LaCsSe2 (space group R-3m); r2SCAN+rVV10; G 20 GPa; tensile modulus 50 GPa
Ga4Cr (space group Im-3m), (211) surface, spin polarisation off; r²SCAN; γ_surf 1.71 J/m2
Zr4In2N5 (space group P-3m1); r²SCAN; crystal density 6.69 g/cm3; ΔE vs. competing phases 57 meV/atom; cohesive energy per atom 6.13 eV atom⁻¹; DOS at the Fermi level 0.22 per eV per atom
CaRbI3 (space group Pnma); r2SCAN+rVV10; crystal density 4.12 g/cm3; ΔE vs. competing phases -18 meV/atom; cohesive energy per atom 3.30 eV atom⁻¹
InNi2Tb5 (space group I4/mcm); BEEF-vdW; ΔHf -0.35 eV atom⁻¹
GaAu2Sc (space group Fm-3m); r2SCAN+rVV10; calculated Eg 0.00 eV
CaSiSe3 (space group P21/c); r2SCAN+rVV10; ΔE vs. competing phases 62 meV/atom
cherepanovite (rhodium monoarsenide); r²SCAN; average volume per atom 15.6 Å3/atom; vs experiment: volume = 15.09 Å³/atom (diffraction)
CdHg2BaS4 (space group I222); r2SCAN+rVV10; average volume per atom 26.2 Å3/atom
Si: silicon with 1 As and 1 B added, and 3 Si removed, structure f40787; our DFT code (PBEsol); E − E_initial 0.25 eV
Hf2PdH2 (space group I4/mmm); r²SCAN; ΔHf -0.55 eV atom⁻¹
Na2BiF5 (space group Amm2); r²SCAN; ΔHf -2.78 eV atom⁻¹
Th3Yb2 (space group P-3m1), (10-11) surface; r2SCAN+rVV10; E_vac − EF 3.33 eV
SnS:K (N_K = 10^18.75 cm⁻³, T_growth = 480 °C, anion share = 1); our DFT code (r2SCAN); log10 of the hole concentration in cm⁻³ 20.00; acceptor level measured from the valence-band edge 0.00141 eV; log₁₀ of the charge carried by compensating defects in e per cm³ 13.06; chemical potential excess over saturation -0.0503 eV
MgB2H2F6 (space group P1); r²SCAN; crystal density 2.11 g/cm3; ΔE vs. competing phases 74 meV/atom; cohesive energy per atom 4.67 eV atom⁻¹
InCu2Lu2 (space group P4/mbm); r²SCAN; average volume per atom 19.7 Å3/atom
GaNaCl2 (space group Cmcm); r2SCAN+rVV10; ΔHf -1.44 eV atom⁻¹
CuY2CsS4 (space group Cmcm); r²SCAN; crystal density 4.30 g/cm3; ΔE vs. competing phases -7 meV/atom; cohesive energy per atom 4.98 eV atom⁻¹
Hg4OF6 (space group P63mc); r²SCAN; total magnetic moment per atom 0.00 μ_B/atom
Pd3Pb (space group Pm-3m), (111) surface; r2SCAN+rVV10; E_vac − EF 4.61 eV
2H-PbI2 (space group P-3m1), (0001) surface; band alignment in G0W0 (on r2SCAN's bands); ionisation energy of the most stable surface (G₀W₀) 7.34 eV; G0W0 electron affinity 3.85 eV
WS2 grown at 900 °C with anion share 0.87, incorporating 5% MoS2 and 10^20.6 niobium atoms per cm³; VASP (PBEsol with hybrid band edges) (remark: in holes, at the solubility limit); log10 doping limit (cm⁻³) 19.99
Be3N2 (space group P63/mmc); r2SCAN+rVV10; ΔHf -1.23 eV atom⁻¹; vs experiment: formation enthalpy = -136.5 kcal/mol (β, hexagonal, 298 K)
Ru2NiCsAs3 (space group Immm); r2SCAN+rVV10; crystal density 6.02 g/cm3; cohesive energy per atom 4.48 eV atom⁻¹; DOS at the Fermi level 0.287 per eV per atom
B2 YIn (space group Pm-3m), (211) surface; r²SCAN; E_vac − EF 3.28 eV
NpWO6 (space group P-1); r²SCAN; total magnetic moment per atom 0.00 μ_B/atom
Ca3SbN (space group Pm-3m); r²SCAN; average volume per atom 22.8 Å3/atom; vs experiment: volume = 22.87 Å³/atom (diffraction)
CuGaS2:Zn ([Zn] = 10^20 cm⁻³, growth temperature 950 °C, anion share 1, Cu share 1); VASP (PBEsol) (remark: in holes, at the solubility limit); log10 doping limit (cm⁻³) 21.01
MgTeF6 (space group R-3); DD-r2SCANH with spin-orbit coupling; calculated Eg 7.82 eV
TiNiSi-type PdYbSb; r²SCAN; calculated Eg 0.00 eV
MgSb2Se4 (space group Fd-3m); r2SCAN+rVV10; total magnetic moment per atom 0.00 μ_B/atom
LaNiSnH (space group Pnma), (101) surface, no spin; r2SCAN+rVV10; E_vac − EF 4.02 eV